DFT results

HSEsol gives bismuth(III) fluoride (BiF3) (Cmcm, orthorhombic) a theoretical energy band gap of 6.28 eV.
SevenNet-l3i5 (machine-learned potential) predicts that SrCu2GeS4 (P3_221, trigonal) (+4.5% uniaxial strain along [11-20]) has a volume per atom of 21.5 Å^3/atom. In the lab, unstrained SrCu2GeS4 (P32) shows a volume of 20.81 Å³/atom (diffraction).